Simulation summary

EuS [Fm-3m, #225] was studied in r²SCAN (remark: doubtful), where its density of states within about 0.2 eV of the Fermi energy equals 0.630 states/eV per atom and its spin polarization P close to the Fermi level equals 81.73 %.
Within EAM (force field), L10 AuCu [P4/mmm] (-1% biaxial strain in the (001) plane) is found to have an elastic strain energy of 1.200 meV per atom and an average in-plane stress (tensile positive) of -1.375 GPa.
Within PBEsol+D3(BJ), sinoite (N2OSi2) (biaxial ε∥ = -1.6%, (001) plane) is found to have an elastic strain energy of 5.022 meV per atom and an average in-plane stress (tensile positive) of -4.212 GPa.
Within PBE+U, CdCoF6Na [P321, #150] is found to have a highest spin magnetic moment among all atomic sites of 3.270 μB.
ordered SnS0.8Se0.2 [I4/mmm, #139] (keeping the Pb5S4Se lattice) was studied in LDA, where its mean NN distance equals 2.872 Å and its avg. NN distance at the Sn site (6 neighbors) equals 2.946 Å.
Within PBEsol, a 2D sheet of ordered In0.5Ga0.5Se (biaxially strained in plane by -0.75%) is found to have a mean NN distance of 2.548 Å, a thickness between the outermost atoms of 5.123 Å, a shortest bond length from Se to its first coordination sphere of 2.495 Å and a maximum distance from Se to its first-shell neighbors of 2.602 Å.
Within PBE, RbAu [Pm-3m] (on the lattice of CsAu) is found to have a mean NN distance of 3.794 Å and an avg. NN distance at the Rb site (8 neighbors) of 3.794 Å.
In the lab, HgS (F-43m) shows a volume of 25.05 Å³/atom (diffraction). beta-HgS was studied in r²SCAN, where its atomic volume equals 26.3 Å3/atom.
NTa [P-62m, #189] (biaxial ε∥ = +2%, (0001) plane) was studied in PET-OMAD-S (machine-learned potential), where its elastic strain energy equals 17.05 meV per atom and its average in-plane stress (tensile positive) equals 11.73 GPa.
ZrTiTe4 [P-3m1] was studied in SevenNet-l3i5 (machine-learned potential) (remark: doubtful: it includes the strain energy of another functional's geometry), where its formation energy equals -0.79 eV per atom.
A 2D sheet of NbS4V was studied in HSEsol, where its highest spin magnetic moment among all atomic sites equals 1.479 μB.
Ge6Ti2W [C222, #21] was studied in r²SCAN, where its maximum distance from W to its first-shell neighbors equals 2.833 Å.